Calculated properties

MEAM (force field) run on hcp Ir, ε_biax = -3% in the (0001) plane, all other strains zero (remark: without LO-TO splitting) finished: highest phonon wavenumber at q = 0 (without LO–TO splitting) = 295 1/cm
PBEsol run on β-Si3N4, +2.4% equibiaxial strain in (0001) (remark: without LO-TO splitting) finished: highest phonon wavenumber at q = 0 (without LO–TO splitting) = 997 1/cm [measured: unstrained Si3N4 (beta, P63/m): highest zone-centre phonon = 1045 cm⁻¹ (ceramic, 300 K, micro-Raman)]
PET-OMAD-S (machine-learned potential) run on In2Ga3Al3N8 (Pm) (remark: without LO-TO splitting) finished: highest phonon wavenumber at q = 0 (without LO–TO splitting) = 734 1/cm
Stillinger-Weber (force field) run on ordered HgS0.6Se0.4 (R3m) (remark: without LO-TO splitting) finished: highest phonon wavenumber at q = 0 (without LO–TO splitting) = 342 1/cm
MEAM (force field) run on MnFe2Ni3 (P4/mmm) (remark: without LO-TO splitting) finished: highest phonon wavenumber at q = 0 (without LO–TO splitting) = 267 1/cm
PET-OMat-S (machine-learned potential) run on beta-CuCl, -3% equibiaxial strain in (0001) (remark: without LO-TO splitting) finished: highest phonon wavenumber at q = 0 (without LO–TO splitting) = 270 1/cm [measured: unstrained CuCl (F-43m): highest zone-centre phonon = 173 cm⁻¹ (single crystal, 80 K, Raman)]
PBEsol run on Sr2AsF (P4/mmm), -1% equibiaxial strain in (001) (remark: without LO-TO splitting) finished: highest phonon wavenumber at q = 0 (without LO–TO splitting) = 259 1/cm
PET-MAD-S 1.6 (machine-learned potential) run on MgSnN2 (R3m), on the lattice of MgGeN2 (remark: without LO-TO splitting) finished: highest phonon wavenumber at q = 0 (without LO–TO splitting) = 806 1/cm